Simulation summary

## CdSiCO (P3m1)
MACE-MPA-0 (machine-learned potential) results
remark: without LO-TO splitting
highest zone-center phonon frequency: 959 cm⁻¹

## Li2InPb (Fm-3m)
GGA-PBEsol results
volume: 20 Å³ per atom

## CuTaCo2 (P4/mmm)
SevenNet-0 (machine-learned potential) results
elastic constant C11: 193.3 GPa
elastic constant C12: 234.7 GPa
elastic constant C13: 190.2 GPa
elastic constant C33: 308.3 GPa
elastic constant C44: 54.12 GPa

## In2AlAsSb2 (Imm2), -4.5% biaxial strain in the (001) plane
LDA results
remark: doubtful: the gap is so narrow that the bands may be crossed or inverted
calculated smallest direct gap: 0.017 eV

## YAlN2 (P3m1)
r²SCAN results
hole mass (harmonic mean over directions): 1.729 m_e

## Fe2Co3Ni3 (R-3m)
PET-OMat-S (machine-learned potential) results
volume: 11 Å³ per atom

## V3Sb2 (R-3m), (0001) in-plane biaxial strain of -2%
r²SCAN results
lattice constant a: 5.381 Å
lattice constant c: 20.67 Å
density: 7.619 g/cm³
mean distance to the nearest neighbour: 2.631 Å
shortest distance from V to its first shell of neighbours: 2.572 Å
longest distance from V to its first shell of neighbours: 2.826 Å
experiment: unstrained V3Sb2 (Fe3Sn2 type, R-3m): density = 7.27 g/cm³ (X-ray density, X-ray diffraction); unstrained V3Sb2 (R-3m): a = 5.554, c = 20.337 Å (295 K, powder XRD)

## ThAl (Cmcm)
r²SCAN results
volume: 27 Å³ per atom

## PdFe (P-6m2)
LAK results
density of states within about 0.2 eV of the Fermi level: 0.973 states/eV per atom
mean Fermi velocity: 3.287 10⁵ m/s
spin polarisation near the Fermi level: -75.52 %
largest spin moment on one atom: 3.269 μB
experiment: PdFe (CuAuI type, P4/mmm): ordered moment = 2.85 μB (for Fe)

## Ag2InSn (P3m1), (0001) in-plane biaxial strain of -0.8%
PET-MAD-S 1.6 (machine-learned potential) results
energy relative to the unstrained cell: 0.673 meV/atom
mean in-plane stress, positive in tension: -0.650 GPa

## α-TeO2, (100) in-plane biaxial strain of -3%
PET-OMAD-S (machine-learned potential) results
energy relative to the unstrained cell: 7.488 meV/atom
mean in-plane stress, positive in tension: -2.950 GPa

## Ta2O5 (Pmm2)
r²SCAN results
hole mass (harmonic mean over directions): 1.810 m_e

## Hf2Si3C4Ge (R3m), -1.5% biaxial strain in the (0001) plane
rev-vdW-DF2 results
strain normal to the (0001) plane: 0.680 %

## BaSrZr2O6 (P4/mmm), (001) in-plane biaxial strain of +1.2%
PET-OMAD-S (machine-learned potential) results
volume: 15 Å³ per atom

## Cd6SiGeO2 (Imm2)
GGA-PBE results
formation energy: -0.1 eV per atom

## ZnSnO2 (P21/m)
HSE06@PBE results
calculated smallest direct gap: 2.218 eV

## Sc2In3Al3N8 (Cmm2), [100]–[001] shear strain: +2.25%
GGA-PBE results
energy relative to the unstrained cell: 1.794 meV/atom
shear stress: 1.899 GPa

## In2PI (P-6m2)
LDA (VWN) results
hole mass (harmonic mean over directions): 5.076 m_e

## Co2Ni2SiGe3 (Pm), -2% [010] uniaxial strain
MACE-MPA-0 (machine-learned potential) results
volume: 13 Å³ per atom

## Sr2VSnS6 (P-3m1), under an applied pressure of 4.5 GPa
GGA-PBEsol results
lattice constant a: 6.420 Å
lattice constant c: 5.663 Å
density: 4.414 g/cm³
mean distance to the nearest neighbour: 2.564 Å

## Pb2ZrSnO6 (Cm)
GGA-PBEsol results
volume: 14 Å³ per atom

## NbWO4 (Cmmm), +0.75% [100] uniaxial strain
GGA-PBEsol results
lattice constant a: 7.035 Å
lattice constant b: 7.043 Å
lattice constant c: 2.758 Å
density: 8.281 g/cm³
mean distance to the nearest neighbour: 1.997 Å
shortest distance from W to its first shell of neighbours: 1.967 Å

## GaAl2N2As (P21)
HSE06@PBE results
calculated smallest direct gap: 2.933 eV

## Mn3GaN (Pm-3m)
revPBE results
density of states within about 0.2 eV of the Fermi level: 0.661 states/eV per atom
spin polarisation near the Fermi level: -29.90 %
largest spin moment on one atom: 0.956 μB
experiment: ordered moment = 2.34 μB (cubic, for Mn, 4.2 K)